{"compound": "trigonal HfPtSe₃Te", "space_group": "P3m1, trigonal", "method": "optB88-vdW", "volume [Å³/atom]": 25.8}
{"compound": "CdIn4As4S", "space_group": "R3m", "system": "on the lattice of CdGa4As4S", "method": "r2SCAN meta-GGA", "calculated band gap [eV]": 0.79}
{"compound": "rhombohedral ordered Mg₀.₄Cd₀.₂Zn₀.₄O", "space_group": "R3m, rhombohedral", "system": "+2.25% (10-10) biaxial strain, out-of-plane dimension fixed", "method": "PET-OMAD-S (machine-learned potential)", "energy relative to the unstrained cell [meV/atom]": 10.81, "mean in-plane stress, positive in tension [GPa]": 5.853}
{"compound": "rhombohedral NiZn₂MoO₆ (nickel zinc molybdenum oxide)", "space_group": "R3, rhombohedral", "method": "r2SCAN meta-GGA", "net moment [μB/atom]": 0.00}
{"compound": "orthorhombic perovskite BaTiO₃", "method": "DFT (PBEsol)", "density [g/cm³]": 6.058, "mean distance to the nearest neighbour [Å]": 2.067, "lattice constant a [Å]": 3.956, "lattice constant b [Å]": 5.673, "lattice constant c [Å]": 5.696, "shortest distance from Ti to another atom [Å]": 1.864, "measured": "a = 3.983, b = 5.675, c = 5.695 Å (diffraction, on the paper's own axes); BaTiO3 (P4mm): density 6 g/cm³ (300 K)"}
{"compound": "MoFeGa2Ge2", "space_group": "P-4m2", "method": "PET-OMat-S (machine-learned potential)", "bulk modulus [GPa]": 112}
{"compound": "trigonal InGa₂SbAs₂", "space_group": "P3m1, trigonal", "method": "PBE+D3", "volume [Å³/atom]": 27.5}
{"compound": "rhombohedral NaInClI", "space_group": "R3m, rhombohedral", "system": "external pressure of 2 GPa", "method": "PET-OMAD-S (machine-learned potential)", "volume [Å³/atom]": 28.6}
{"compound": "orthorhombic AlTaO₄ (aluminum tantalum oxide)", "space_group": "Cmc2₁, orthorhombic", "method": "r2SCAN meta-GGA", "remark": "doubtful", "mean electron mass [m_e]": 2.09}
{"compound": "rhombohedral Sc₂BiFeO₆ (scandium bismuth iron oxide)", "space_group": "R3, rhombohedral", "system": "(11-20) biaxial strain, ε = +1.5%", "method": "DFT (PBEsol)", "volume [Å³/atom]": 12.3}
{"compound": "A-La₂O₃", "system": "uniaxial strain ∥ [1-100]: -0.75%", "method": "DFT (PBEsol)", "energy relative to the unstrained cell [meV/atom]": 0.277, "uniaxial stress, positive in tension [GPa]": -0.729}
{"compound": "hexagonal ordered Ge₀.₇₅Si₀.₂₅", "space_group": "P6₃mc, hexagonal", "method": "DFT (PBEsol)", "lattice constant a [Å]": 3.966, "lattice constant c [Å]": 13.00, "density [g/cm³]": 4.613, "mean distance to the nearest neighbour [Å]": 2.414, "shortest distance from Si to its first shell of neighbours [Å]": 2.398, "longest distance from Si to its first shell of neighbours [Å]": 2.419}
{"compound": "AgCuS", "space_group": "Cmcm", "system": "+3% biaxial strain in the (001) plane", "method": "DFT (PBE)", "lowest optical phonon at the zone centre (negative if imaginary) [cm⁻¹]": 40.84}
{"compound": "Sr2Ca2Sb2O", "space_group": "Imm2", "method": "SevenNet-0 (machine-learned potential)", "lowest optical phonon at the zone centre (negative if imaginary) [cm⁻¹]": 48.89}
{"compound": "HfN", "space_group": "P-6m2", "method": "PET-OMAD-S (machine-learned potential)", "energy relative to the rocksalt structure [meV/atom]": 343.6}
{"compound": "α-Si₃N₄", "system": "(10-10) biaxial strain, ε = -1%", "method": "HSE06@PBE", "calculated smallest direct gap [eV]": 6.086, "measured": "unstrained Si3N4 (P31c): optical gap 5.6 eV (powder, diffuse reflectance edge)"}